Calculations on SrRe2Si2 (I4/mmm) with r2SCAN yield an atomic volume of 18.4 Å^3/atom.

Calculations on gamma-Ga (Cmcm) with PBE yield an atomic volume of 19.2 Å^3/atom. In experiments on it, the volume is 18.63 Å³/atom (220 K, diffraction).

With PBE, we obtain for C15 CePt₂ an atomic volume of 19.6 Å^3/atom.

Calculations on Cr3PtN (P-4m2) with r2SCAN yield an atomic volume of 12.4 Å^3/atom.

Calculations on lutetium oxyselenide (Lu₂O₂Se) (P3̄m1) with r2SCAN yield an atomic volume of 16.3 Å^3/atom.

With r2SCAN+rVV10, we obtain for lanthanum diiodide (LaI₂) (I4/mmm) an atomic volume of 36.1 Å^3/atom. In the lab, it shows a volume of 35.81 Å³/atom (diffraction).

Calculations on KCuF4 (I4/mcm) with r2SCAN yield an atomic volume of 15.3 Å^3/atom.

Calculations on trimolybdenum phosphide (Mo₃P) (Pm3̄n) with r2SCAN yield an atomic volume of 14.3 Å^3/atom. In the lab, Mo3P (I-42m) shows a volume of 14.46 Å³/atom (173 K, diffraction).

Calculations on Tl₂PuBr₆ (P3̄1m) with r2SCAN+rVV10 yield an atomic volume of 38.3 Å^3/atom.

Calculations on CaFe₁₁O₁₆ (C222) with r2SCAN+U yield an atomic volume of 11.3 Å^3/atom.

With HSE06, we obtain for LiNi₂FeO₄ (P2/c) an atomic volume of 9.0 Å^3/atom.

Calculations on Tl₄PbSe₄ (P2₁/c) with r2SCAN+rVV10 yield an atomic volume of 30.6 Å^3/atom.